DFT results

Q: What does r²SCAN give for Ca2SbPO6 (Fm-3m)?
A: The calculated E_g is 2.31 eV.

Q: What does PBE give for CoPd2NiGe4 (Pm)?
A: The calculated E_g is 0.00 eV.

Task: estimate the GFN1-xTB (tight binding) result for WMo3S8 (Pmm2) (under +3.6% shear between [100] and [010]) (remark: doubtful: it relaxed to a cell whose proportions differ from the given one's by over 8%).
Answer: calculated E_g 1.03 eV

Q: What does PBE give for Lu2TaNbO8 (P2) (-2.25% uniaxial strain along [100], other dimensions held)?
A: The calculated E_g is 3.59 eV.

Task: estimate the LAK result for CaFe2PAs (I4mm) (-3% uniaxial strain along [100]).
Answer: calculated E_g 0.00 eV

Task: estimate the HSE06 result for thortveitite-type Cd2V2O7 (-3.6% equibiaxial strain in (001), other strain components zero).
Answer: calculated E_g 3.86 eV

Task: estimate the rVV10 result for Ba2ZrSnO6 (Fm-3m) (at 6 GPa).
Answer: calculated E_g 4.09 eV
In experiments on BaZr0.5Sn0.5O3 (alloy, Pm-3m) at ambient pressure, the band gap is 4.2 eV (UV-vis diffuse reflectance at room temperature).

Task: estimate the HSE06@PBE result for Cd2SSe (Pm) (-1% [100] uniaxial strain).
Answer: calculated E_g 1.62 eV

Q: What does PBEsol give for D022 NbPd3 (I4/mmm) (+1.6% biaxial strain in the (100) plane)?
A: The calculated E_g is 0.00 eV.

Q: What does PBEsol give for HgSiN2 (R3m)?
A: The calculated E_g is 0.00 eV.

Task: estimate the PBEsol result for KBiHf2O6 (Amm2) (at 8 GPa).
Answer: calculated E_g 3.62 eV

Q: What does HSE03 give for Y2ScGaN4 (P2/m) (keeping the Y2ScInN4 lattice)?
A: The calculated E_g is 1.41 eV.

Q: What does WC give for CoNi2Al3 (P4/mmm) (-1% biaxial strain in the (001) plane)?
A: The calculated E_g is 0.00 eV.

Q: What does WC give for L10 FePd (at 1.5 GPa)?
A: The calculated E_g is 0.00 eV.

Q: What does HSE06@PBE give for HgCd3S2Se2 (Pmm2)?
A: The calculated E_g is 1.12 eV.

Task: estimate the PBEsol result for Na2Zn2CSe (P4mm).
Answer: calculated E_g 0.52 eV